Calculated properties

Q: What does PBEsol give for VNiAs (F-43m, cubic) (cell parameters taken from VNiSb)?
A: The isotropic shear modulus μ (Hill approximation) is 24.39 GPa, the Young's modulus E in the Hill approximation is 65.75 GPa, the C11 is 92.04 GPa, the C12 is 62.04 GPa, the C44 is 33.79 GPa and the largest on-site spin moment is 1.841 μB.

Q: What does PBEsol give for beta-Sn₃N₄ (P6₃/m, hexagonal)?
A: The isotropic shear modulus μ (Hill approximation) is 32.12 GPa, the Young's modulus E in the Hill approximation is 88.07 GPa, the C11 is 142.9 GPa, the C12 is 106.3 GPa, the C13 is 69.94 GPa and the C33 is 256.6 GPa.
In the lab, Sn3N4 (γ, spinel, Fd-3m) shows a shear modulus of 64 GPa (nanoindentation).

Task: estimate the PBE result for InGa2P3 (P63mc).
Answer: isotropic shear modulus μ (Hill approximation) 41.59 GPa, Young's modulus E in the Hill approximation 103.8 GPa, C11 126.7 GPa, C12 43.23 GPa and C13 30.59 GPa

Q: What does MACE-MPA-0 (machine-learned potential) give for PtPd₂Co₃Si₃ (Amm2, orthorhombic)?
A: The isotropic shear modulus μ (Hill approximation) is 70.72 GPa, the Young's modulus E in the Hill approximation is 189.3 GPa, the isotropic Poisson ratio (VRH) is 0.339, the polycrystalline P-wave velocity is 5.440 km s⁻¹, the polycrystalline transverse sound velocity is 2.688 km s⁻¹ and the θ_D from the mean sound velocity is 386.0 K.

Task: estimate the PBE result for MgGeN₂ (R3m, rhombohedral).
Answer: isotropic shear modulus μ (Hill approximation) 68.99 GPa, Young's modulus E in the Hill approximation 175.7 GPa, C11 244.3 GPa, C12 86.22 GPa, C13 52.75 GPa and C33 288.6 GPa

Task: estimate the PET-MAD-S 1.6 (machine-learned potential) result for Re₂N₃F₃ (C2, monoclinic).
Answer: isotropic shear modulus μ (Hill approximation) 51.68 GPa and Young's modulus E in the Hill approximation 129.8 GPa

Task: estimate the PET-OMAD-S (machine-learned potential) result for Mg2Zn3Se2Te3 (R3m).
Answer: isotropic shear modulus μ (Hill approximation) 17.97 GPa, Young's modulus E in the Hill approximation 47.76 GPa, C11 74.24 GPa, C12 33.95 GPa, C13 29.76 GPa and C33 82.24 GPa

Task: estimate the PET-OMat-S (machine-learned potential) result for PtPdNi2Ge4 (Pm).
Answer: isotropic shear modulus μ (Hill approximation) 42.73 GPa and Young's modulus E in the Hill approximation 115.0 GPa

Q: What does MACE-MPA-0+D3(BJ) (machine-learned potential) give for Ga₂Al₃N₂As₃ (Cm, monoclinic) (remark: doubtful: it relaxed to a cell whose proportions differ from the given one's by over 8%)?
A: The isotropic shear modulus μ (Hill approximation) is 36.11 GPa and the Young's modulus E in the Hill approximation is 95.59 GPa.

Task: estimate the SevenNet-l3i5 (machine-learned potential) result for CoAuCu₂Zn₄ (Pmmm, orthorhombic).
Answer: isotropic shear modulus μ (Hill approximation) 28.57 GPa and Young's modulus E in the Hill approximation 79.82 GPa

Q: What does MACE-MPA-0 (machine-learned potential) give for PtAg₂NiSi₄ (Pm, monoclinic)?
A: The isotropic shear modulus μ (Hill approximation) is 25.94 GPa, the Young's modulus E in the Hill approximation is 69.90 GPa, the isotropic Poisson ratio (VRH) is 0.347, the polycrystalline P-wave velocity is 3.966 km s⁻¹, the polycrystalline transverse sound velocity is 1.918 km s⁻¹ and the θ_D from the mean sound velocity is 249.0 K.

Task: estimate the MACE-MPA-0 (machine-learned potential) result for Zr₂Ti₂Si₃Ge (Pm, monoclinic).
Answer: isotropic shear modulus μ (Hill approximation) 88.96 GPa and Young's modulus E in the Hill approximation 221.3 GPa

Task: estimate the EAM (force field) result for NiCuAl₂ (P2/m, monoclinic) (remark: doubtful: it relaxed to a cell whose proportions differ from the given one's by over 8%).
Answer: isotropic shear modulus μ (Hill approximation) 29.47 GPa, Young's modulus E in the Hill approximation 79.24 GPa, isotropic Poisson ratio (VRH) 0.344, polycrystalline P-wave velocity 4.902 km s⁻¹, polycrystalline transverse sound velocity 2.389 km s⁻¹ and θ_D from the mean sound velocity 330.3 K

Task: estimate the MACE-MPA-0 (machine-learned potential) result for Mn₂CoNiSb₂ (R3m, rhombohedral).
Answer: isotropic shear modulus μ (Hill approximation) 61.76 GPa, Young's modulus E in the Hill approximation 155.9 GPa, C11 194.9 GPa, C12 69.25 GPa, C13 64.28 GPa and C33 197.3 GPa

Q: What does SevenNet-0+D3(BJ) (machine-learned potential) give for LiBaCl₃ (Pm-3m, cubic)?
A: The isotropic shear modulus μ (Hill approximation) is 18.77 GPa, the Young's modulus E in the Hill approximation is 48.59 GPa, the C11 is 68.47 GPa, the C12 is 24.94 GPa, the C44 is 17.00 GPa and the isotropic Poisson ratio (VRH) is 0.295.

Q: What does MACE-MPA-0 (machine-learned potential) give for MgHgS₂ (R3m, rhombohedral)?
A: The isotropic shear modulus μ (Hill approximation) is 16.76 GPa, the Young's modulus E in the Hill approximation is 45.47 GPa, the C11 is 83.77 GPa, the C12 is 42.99 GPa, the C13 is 34.86 GPa and the C33 is 83.57 GPa.

Task: estimate the SevenNet-0 (machine-learned potential) result for SnGeO2Te2 (Cmmm).
Answer: isotropic shear modulus μ (Hill approximation) 24.25 GPa and Young's modulus E in the Hill approximation 64.69 GPa

Q: What does PET-OMAD-S (machine-learned potential) give for GaBP2 (P3m1)?
A: The isotropic shear modulus μ (Hill approximation) is 65.72 GPa, the Young's modulus E in the Hill approximation is 164.2 GPa, the C11 is 190.6 GPa, the C12 is 62.76 GPa, the C13 is 51.56 GPa and the C33 is 281.1 GPa.

Q: What does PET-OMat-S (machine-learned potential) give for Co₃Ru₂Si₁₀ (I4/mmm, tetragonal)?
A: The isotropic shear modulus μ (Hill approximation) is 52.33 GPa, the Young's modulus E in the Hill approximation is 141.3 GPa, the C11 is 211.1 GPa, the C12 is 103.2 GPa, the C13 is 147.3 GPa and the C33 is 205.5 GPa.

Task: estimate the PBE result for HgTe (F-43m, cubic).
Answer: isotropic shear modulus μ (Hill approximation) 13.04 GPa, Young's modulus E in the Hill approximation 34.73 GPa, C11 44.35 GPa, C12 29.61 GPa, C44 19.09 GPa and isotropic Poisson ratio (VRH) 0.332
In the lab, it shows a shear modulus of 14.7 GPa, a Young's modulus of 39.4 GPa (290 K, Hill average from single-crystal stiffnesses), a C11 of 54.8 GPa (zincblende, 290 K), a C12 of 38.1 GPa (zincblende, 290 K), a C44 of 20.4 GPa (single crystal, 290 K) and a Poisson's ratio of 0.35 (290 K, Hill average from single-crystal stiffnesses).

Task: estimate the MACE-MPA-0 (machine-learned potential) result for AlB₃P₄ (P-43m, cubic).
Answer: isotropic shear modulus μ (Hill approximation) 54.56 GPa, Young's modulus E in the Hill approximation 140.6 GPa, C11 154.7 GPa, C12 89.08 GPa, C44 76.73 GPa and isotropic Poisson ratio (VRH) 0.289

Task: estimate the PET-OMat-S (machine-learned potential) result for InGaAlN3 (P3m1).
Answer: isotropic shear modulus μ (Hill approximation) 85.98 GPa, Young's modulus E in the Hill approximation 217.2 GPa, C11 280.0 GPa, C12 87.38 GPa, C13 74.05 GPa and C33 346.5 GPa

Task: estimate the GFN1-xTB (tight binding) result for GeSi₇ (P-4m2, tetragonal).
Answer: isotropic shear modulus μ (Hill approximation) 44.68 GPa, Young's modulus E in the Hill approximation 113.7 GPa, C11 149.8 GPa, C12 38.65 GPa and C13 61.43 GPa

Q: What does PBEsol give for cubic SrSnO3 (Pm-3m)?
A: The isotropic shear modulus μ (Hill approximation) is 93.65 GPa, the Young's modulus E in the Hill approximation is 234.1 GPa, the C11 is 308.5 GPa, the C12 is 79.81 GPa, the C44 is 81.92 GPa and the isotropic Poisson ratio (VRH) is 0.250.

Q: What does PBE give for Cu2InGaO4 (P-3m1)?
A: The isotropic shear modulus μ (Hill approximation) is 41.64 GPa, the Young's modulus E in the Hill approximation is 112.9 GPa, the C11 is 171.5 GPa, the C12 is 78.25 GPa and the C13 is 94.94 GPa.

Task: estimate the PBE result for K₃P (P6₃/mmc, hexagonal) (cell parameters taken from K₃As).
Answer: isotropic shear modulus μ (Hill approximation) 3.25 GPa, Young's modulus E in the Hill approximation 8.84 GPa, C11 14.81 GPa, C12 12.40 GPa, C13 3.50 GPa and C33 25.57 GPa

Q: What does r2SCAN give for Y₃InN₄ (Pm-3m, cubic)?
A: The isotropic shear modulus μ (Hill approximation) is 117.3 GPa, the Young's modulus E in the Hill approximation is 285.3 GPa, the C11 is 314.3 GPa, the C12 is 93.89 GPa and the C44 is 122.3 GPa.

Q: What does MACE-MPA-0 (machine-learned potential) give for Cd₃ZnSe₄ (Cm, monoclinic)?
A: The isotropic shear modulus μ (Hill approximation) is 15.00 GPa, the Young's modulus E in the Hill approximation is 40.28 GPa, the isotropic Poisson ratio (VRH) is 0.343, the polycrystalline P-wave velocity is 3.463 km s⁻¹, the polycrystalline transverse sound velocity is 1.692 km s⁻¹ and the θ_D from the mean sound velocity is 185.3 K.

Task: estimate the MACE-MPA-0 (machine-learned potential) result for CoNi₂Cu (R3m, rhombohedral).
Answer: isotropic shear modulus μ (Hill approximation) 85.26 GPa, Young's modulus E in the Hill approximation 222.2 GPa, C11 337.7 GPa, C12 136.3 GPa, C13 99.87 GPa and C33 344.9 GPa

Task: estimate the PET-MAD-S 1.6 (machine-learned potential) result for CsTlHfF₆ (P3m1, trigonal).
Answer: isotropic shear modulus μ (Hill approximation) 9.60 GPa, Young's modulus E in the Hill approximation 25.63 GPa, C11 38.50 GPa, C12 25.14 GPa, C13 17.05 GPa and C33 38.60 GPa

Task: estimate the PBEsol result for HgMg₃S₂Se₂ (Pmm2, orthorhombic).
Answer: isotropic shear modulus μ (Hill approximation) 15.77 GPa, Young's modulus E in the Hill approximation 43.06 GPa, isotropic Poisson ratio (VRH) 0.365, polycrystalline P-wave velocity 4.244 km s⁻¹ and polycrystalline transverse sound velocity 1.956 km s⁻¹

Q: What does PET-OMat-S (machine-learned potential) give for TaNbO4 (P-421m)?
A: The isotropic shear modulus μ (Hill approximation) is 75.34 GPa, the Young's modulus E in the Hill approximation is 203.6 GPa, the C11 is 281.8 GPa, the C12 is 174.8 GPa, the C13 is 211.1 GPa and the C33 is 319.8 GPa.